SevenNet-l3i5 (machine-learned potential) run on HfVCN (R3m), (0001) plane strained biaxially by -1% finished: energy relative to the unstrained cell = 3.769 meV/atom, mean in-plane stress, positive in tension = -5.825 GPa
GW (G0W0@PBEsol) run on ordered Ga0.75Al0.25N (P3m1), (0001) plane strained biaxially by +0.5% finished: calculated smallest direct gap = 3.783 eV [measured: Ga0.75Al0.25N (alloy, P63mc): band gap = 3.95 eV (film, 106 nm, 300 K, spectroscopic ellipsometry)]
DFT (PBEsol) run on GeSi7 (R3), -4.5% biaxial strain in the (0001) plane finished: lattice constant a = 8.989 Å, lattice constant c = 5.918 Å, density = 3.238 g/cm³, mean distance to the nearest neighbour = 2.328 Å, shortest distance from Ge to its first shell of neighbours = 2.361 Å, longest distance from Ge to its first shell of neighbours = 2.394 Å
PET-OMat-S (machine-learned potential) run on Al3ZnNi4 (P4/mmm) finished: volume = 12.0 Å³ per atom